mBJ run on Si5GeN8 (Pm), -2.4% biaxial strain in the (100) plane finished: calculated min. direct gap = 5.562 eV
GW (G0W0 from PBE) run on Mo4Se7Te (Pm), +4.5% biaxial strain in the (001) plane finished: calculated min. direct gap = 1.172 eV
LDA (VWN) run on WS2 (P6_3/mmc), +2% uniaxial strain along [11-20] finished: calculated min. direct gap = 1.700 eV; vs observed: unstrained WS2 (P63/mmc): smallest direct gap = 1.98 eV (300 K, A exciton transition energy, exciton binding not added)
r2SCAN+rVV10 run on ScAl2BN4 (Cm), on the lattice of GaAl2BN4 finished: calculated min. direct gap = 1.732 eV
PBE run on ZnIn2Te4 (I-4), +0.8% biaxial strain in the (001) plane finished: calculated min. direct gap = 0.829 eV; vs observed: unstrained ZnIn2Te4 (I-4): smallest direct gap = 1.87 eV (reflectivity)
rev-vdW-DF2 run on ScZnInO4 (R3m), +0.5% biaxial strain in the (0001) plane finished: calculated min. direct gap = 1.680 eV
HSE06@PBE run on Ag2ClBr (Imma) finished: calculated min. direct gap = 1.962 eV
r2SCAN run on A-type Y2O3 (P-3m1) finished: calculated min. direct gap = 5.165 eV; vs observed: Y2O3 (Ia-3): band gap = 5.5 eV
PBE0@PBE run on In2O2ClBr (Pmm2), +0.75% shear strain between [100] and [001] finished: calculated min. direct gap = 3.999 eV
HSE06@PBE run on Si2N2O (Cmc21), -3.6% biaxial strain in the (010) plane, other dimensions held finished: calculated min. direct gap = 7.266 eV
HSE06@PBE run on LiGaO2 (P4/mmm), +0.8% uniaxial strain along [001] finished: calculated min. direct gap = 3.138 eV; vs observed: unstrained LiGaO2 (Pna21): band gap = 5.6 eV (powder, optical band gap)
HSE06@PBE run on Hf2SnSiO8 (I-4m2), -3% biaxial strain in the (001) plane finished: calculated min. direct gap = 5.248 eV